Computed values

DFT (PBEsol) run on CsErS2 in R-3m, +2.4% biaxial strain in the (0001) plane finished: lattice constant a = 4.136 Å, lattice constant c = 23.20 Å, density = 5.281 g/cm³, mean distance to the nearest neighbour = 2.929 Å, shortest distance from Cs to its first shell of neighbours = 3.454 Å, longest distance from Cs to its first shell of neighbours = 3.454 Å [measured: unstrained CsErS2 (R-3m): a = 4.039, c = 24.017 Å]
DFT (PBEsol) run on Nb4VZn in Amm2 finished: longitudinal speed of sound in a polycrystal = 5.369 km/s, transverse speed of sound in a polycrystal = 2.417 km/s, elastic Debye temperature = 321.1 K
DFT (r2SCAN) run on LaMnNbO6 in P312 finished: formation energy = -2.93 eV/atom
DFT (r2SCAN) run on YNi2Ga4 in I4/mmm finished: formation energy = -0.34 eV/atom
DFT (PBEsol) run on CdHg3S3Te in Pmn21 finished: lowest optical phonon at the zone centre (negative if imaginary) = 20.74 cm⁻¹
DFT (PBEsol) run on ordered AlSb0.75As0.25 in R-3m finished: density of states within about 0.2 eV of the Fermi level = 0.413 states/eV per atom
DFT (r2SCAN) run on MoGe in P4/nmm (remark: doubtful) finished: Drude plasma energy (along c) = 2.960 eV
DFT (PBEsol) run on paramontroseite vanadium(IV) oxide in Pnma, +2.4% biaxial strain in the (010) plane finished: lowest optical phonon at the zone centre (negative if imaginary) = 58.38 cm⁻¹